{"compound": "tetragonal SbSi₂TaO₈", "space_group": "I4̄m2", "method": "MACE-MPA-0 (machine-learned potential)", "elastic stiffness c44 [GPa]": 60.52, "Hill-averaged Poisson ratio": 0.348, "longitudinal sound speed in the polycrystalline material [km/s]": 6.998, "S-wave velocity of the polycrystalline material [km/s]": 3.379, "Debye temperature from elastic wave velocities [K]": 499.0}
{"compound": "BiGaO3", "space_group": "Imma", "method": "PBE", "remark": "doubtful: it includes the strain energy of another functional's geometry", "formation energy [eV atom⁻¹]": -1.4}
{"compound": "WTi2SnS8", "space_group": "C2/m", "method": "PBE", "formation energy [eV atom⁻¹]": -0.8}
{"compound": "tetragonal Pb₂ZrNbO₆", "space_group": "P4mm", "method": "SevenNet-l3i5 (machine-learned potential)", "formation energy [eV atom⁻¹]": -2.2}
{"compound": "orthorhombic MnCoNi₂", "space_group": "Pmm2", "method": "PBEsol", "lattice parameter along the a axis [Å]": 3.478, "unit-cell parameter b [Å]": 3.496, "c-axis length [Å]": 10.42, "crystal density [g/cc]": 9.092, "average nearest-neighbor distance [Å]": 2.448, "shortest center-to-vertex distance in the Ni coordination polyhedron [Å]": 2.443}
{"compound": "InAlNSb", "space_group": "R3m", "system": "-2.25% uniaxial strain along [1-100]", "method": "PBE", "lattice parameter along the a axis [Å]": 3.885, "c-axis length [Å]": 19.97, "crystal density [g/cc]": 5.206, "average nearest-neighbor distance [Å]": 2.165, "shortest center-to-vertex distance in the N coordination polyhedron [Å]": 1.866, "longest N–X distance (X = first-shell neighbor) [Å]": 1.866}
{"compound": "tetragonal PdFeGaAl", "space_group": "P4mm", "method": "PBE", "atomic volume [Å^3/atom]": 13}
{"compound": "2H-WSSe", "space_group": "P63mc", "method": "MACE-MPA-0+D3(BJ) (machine-learned potential)", "elastic stiffness c44 [GPa]": 19.40, "Hill-averaged Poisson ratio": 0.212}
{"compound": "monoclinic RuFe", "space_group": "Cm", "system": "under biaxial strain of -0.5% in the (001) plane", "method": "PBE+rVV10L", "remark": "doubtful", "density of states within about 0.2 eV of the Fermi energy [states/eV per atom]": 1.439}
{"compound": "monoclinic FeNbO₂Se₂", "space_group": "P2/m", "system": "treated as non-magnetic", "method": "r2SCAN", "remark": "doubtful", "density of states within about 0.4 eV of the Fermi energy [states/eV per atom]": 0.678}
{"compound": "YFe4B4", "space_group": "P42/n", "method": "PBE", "formation energy [eV atom⁻¹]": -0.5}
{"compound": "antiperovskite Co₃InN", "system": "(111)-layered antiferromagnetic order", "method": "LDA", "density of states within about 0.4 eV of the Fermi energy [states/eV per atom]": 1.063, "largest single-site spin moment (m_max) [Bohr magnetons]": 0.498}
{"compound": "cubic BaClI", "space_group": "F4̄3m", "method": "PBE+D3", "remark": "without LO-TO splitting", "highest optical phonon frequency at Γ [1/cm]": 109}
{"compound": "β-V₂H", "space_group": "C2/m", "system": "under biaxial strain of +1% in the (001) plane", "method": "PBE", "density of states within about 0.2 eV of the Fermi energy [states/eV per atom]": 0.728, "mean magnitude of the group velocity on the Fermi surface [10⁵ m/s]": 3.360, "E_strained − E_unstrained [meV/atom]": 1.610, "average in-plane normal stress (+ tensile, − compressive) [GPa]": 2.743}
{"compound": "HfVO4", "space_group": "P4/mmm", "method": "r2SCAN", "atomic volume [Å^3/atom]": 10}
{"compound": "tetragonal Al₂Cu", "space_group": "I4/mmm", "system": "P = 12 GPa", "method": "PBEsol", "remark": "without LO-TO splitting", "highest optical phonon frequency at Γ [1/cm]": 335}
{"compound": "orthorhombic HfZrN", "space_group": "Cmmm", "system": "P = 8 GPa", "method": "rev-vdW-DF2", "calculated band gap Eg [eV]": 0.0}
{"compound": "γ-Ag₃SI", "method": "PBE", "direction-averaged hole mass mh (harmonic mean) [m0]": 1.256, "Hill shear modulus [GPa]": 9.87, "Hill Young's modulus EH [GPa]": 27.43, "elastic stiffness c11 [GPa]": 61.46, "elastic stiffness c12 [GPa]": 38.68}
{"compound": "tetragonal CuS", "space_group": "P4₂/mmc", "system": "P = 5 GPa", "method": "PBE", "atomic volume [Å^3/atom]": 17, "experiment": "CuS (P63/mmc) at ambient pressure: volume = 17.01 Å³/atom (diffraction)"}
{"compound": "cubic Ba₂TiSnO₆", "space_group": "Fm3̄m", "method": "PBE", "lowest q = 0 optical phonon frequency ν_opt (minus sign if imaginary) [1/cm]": 118.7, "average high-frequency dielectric constant": 5.356, "direction-averaged n(0)": 2.314, "double refraction (ne − no)": 0.000}
{"compound": "rhombohedral ordered Ga₀.₅Al₁.₅O₃", "space_group": "R3̄", "system": "R3̄ configuration, 12% heteroatomic pairs", "method": "LDA", "remark": "doubtful: it includes the strain energy of another functional's geometry", "relative energy vs. R3 ordering [meV/atom]": 1.380}
{"compound": "monoclinic MgSn₅O₆", "space_group": "Pm", "method": "r2SCAN+D3(BJ)", "atomic volume [Å^3/atom]": 18}
{"compound": "ZrGeO4", "space_group": "I-4m2", "system": "+3% biaxial strain in the (110) plane", "method": "HSE06@PBE", "calculated Eg^dir [eV]": 4.559}
{"compound": "orthorhombic Zn₃Cd₃STe₅", "space_group": "Pmmm", "method": "PBE", "atomic volume [Å^3/atom]": 25}
{"compound": "monoclinic TaWSSe₃", "space_group": "Pm", "system": "uniaxial strain ∥ [100]: +3%, transverse dimensions constant", "method": "PBE+D3(BJ)", "density of states within about 0.4 eV of the Fermi energy [states/eV per atom]": 0.343, "E_strained − E_unstrained [meV/atom]": 9.030, "uniaxial stress σ (positive in tension) [GPa]": 5.049}
{"compound": "monoclinic MgZn₂O₃", "space_group": "Cm", "method": "MACE-MPA-0 (machine-learned potential)", "atomic volume [Å^3/atom]": 12}
{"compound": "orthorhombic TiSi", "space_group": "Cmmm", "system": "+1.5% [001] uniaxial strain", "method": "PBE", "atomic volume [Å^3/atom]": 15}
{"compound": "4H-SiC", "system": "initial space group P63mc", "method": "PBEsol", "remark": "doubtful: it includes the strain energy of another functional's geometry", "E − E(P3m1) [meV/atom]": -0.34}
{"compound": "cubic ZrSiO₄", "space_group": "F4̄3m", "system": "biaxially strained by -1.5% in the (110) plane, cell otherwise fixed", "method": "SevenNet-0 (machine-learned potential)", "remark": "without LO-TO splitting", "highest optical phonon frequency at Γ [1/cm]": 1087, "experiment": "unstrained ZrSiO4 (zircon, tetragonal, I41/amd): highest zone-centre phonon = 1008 cm⁻¹ (Raman spectroscopy)"}
{"compound": "monoclinic Nb₂O₅", "space_group": "P2/m", "system": "-3% [010] uniaxial strain", "method": "PBE", "direction-averaged hole mass mh (harmonic mean) [m0]": 1.780, "E_strained − E_unstrained [meV/atom]": 12.32, "uniaxial stress σ (positive in tension) [GPa]": -8.225}
{"compound": "tetragonal Ca₃H₂I₄", "space_group": "I4/mmm", "system": "P = 3 GPa", "method": "rVV10", "atomic volume [Å^3/atom]": 33}
{"compound": "rhombohedral GaAlAsSb", "space_group": "R3m", "system": "-1% [0001] uniaxial strain", "method": "HSE06@PBE", "calculated Eg^dir [eV]": 1.042}